When unstrained MoTe2 (P63/mmc) is measured, the volume is 24.96 Å³/atom (diffraction). Calculations on alpha-MoTe2 ((0001) in-plane biaxial strain of +1.5%) with rev-vdW-DF2 yield an atomic volume of 25.9 Å3/atom.
With SCAN, we obtain for orthorhombic PbSiO4 (#65) an atomic volume of 10.7 Å3/atom.
Experimentally, MgZn2 (P63/mmc) has a volume of 16.23 Å³/atom (diffraction). Calculations on C15 MgZn2 (relaxed from the R32 structure) with GGA-PBE yield an atomic volume of 16.7 Å3/atom.
With GGA-PBEsol, we obtain for orthorhombic Fe3PtNi8 (#47) ((001) in-plane biaxial strain of +3%) an atomic volume of 11.3 Å3/atom.
With PBE+U, we obtain for monoclinic K2VSi2O7 (#15) an atomic volume of 13.0 Å3/atom.
In experiments on TaGe2 (P6222), the volume is 15.79 Å³/atom (diffraction). Calculations on tetragonal TaGe2 (#139) with r²SCAN yield an atomic volume of 16.1 Å3/atom.
Experimentally, PrBi2O4I (P4/mmm) has a volume of 18.94 Å³/atom (diffraction). Calculations on tetragonal PrBi2O4I (#123) with MACE-MPA-0 (machine-learned potential) yield an atomic volume of 19.7 Å3/atom.
Calculations on orthorhombic GeSi2O6 (#21) with SevenNet-l3i5 (machine-learned potential) yield an atomic volume of 14.9 Å3/atom.
As measured, V2O5 (Pmmn) has a volume of 12.65 Å³/atom (diffraction). With r2SCAN+rVV10, we obtain for beta-V2O5 an atomic volume of 11.1 Å3/atom.
With SevenNet-l3i5+D3(BJ) (machine-learned potential), we obtain for Na2La2SbCl5 (I4/mmm) (at 8 GPa) an atomic volume of 26.9 Å3/atom.
With GGA-PBEsol, we obtain for MnNiO2 (P4/mmm) an atomic volume of 9.4 Å3/atom.
Calculations on zincblende SnGe with SCAN yield an atomic volume of 28.8 Å3/atom.
Calculations on Cs2CuAsF6 (P4/mmm) with PBE+U yield an atomic volume of 18.7 Å3/atom.
Calculations on PbMgCdSn2S5 (Fmm2) (I4mm order with 0% unlike pairs) with PET-MAD-S 1.6 (machine-learned potential) yield an atomic volume of 23.1 Å3/atom.
Calculations on cubic Cs2AgLaCl6 (#225) with PET-OMat-S (machine-learned potential) yield an atomic volume of 34.1 Å3/atom.
Calculations on Al3P2As (P3m1) (-1.5% uniaxial strain along [1-100]) with PET-OMAD-S (machine-learned potential) yield an atomic volume of 21.1 Å3/atom.
With r²SCAN, we obtain for trigonal CdZnS2 (#156) ((10-10) in-plane biaxial strain of -2.4%) an atomic volume of 21.9 Å3/atom.
Experiment gives unstrained PbFCl (P4/nmm) a volume of 20.40 Å³/atom (diffraction). Calculations on matlockite (PbFCl) (-4.5% uniaxial strain parallel to [001]) with PET-OMAD-S (machine-learned potential) yield an atomic volume of 19.6 Å3/atom.
With PET-MAD-S 1.6 (machine-learned potential), we obtain for cubic Sn4Ge3C (#215) an atomic volume of 25.1 Å3/atom.
With GGA-PBEsol, we obtain for rhombohedral KLiTa2O6 (#155) (under an applied pressure of 1.5 GPa) an atomic volume of 11.8 Å3/atom.
With PET-MAD-S 1.6 (machine-learned potential), we obtain for hexagonal Ta2SnPbS4 (#187) an atomic volume of 21.6 Å3/atom.
With PET-OMat-S (machine-learned potential), we obtain for ZrNbN2 (P-6m2) (+1.2% uniaxial strain along [11-20]) an atomic volume of 11.5 Å3/atom.
Calculations on tetragonal LaPd2P2 (#139) with GGA-PBEsol yield an atomic volume of 17.1 Å3/atom.
Experiment gives AlN (P63mc) a volume of 10.43 Å³/atom (diffraction). With LDA, we obtain for cubic AlN (#216) an atomic volume of 10.2 Å3/atom.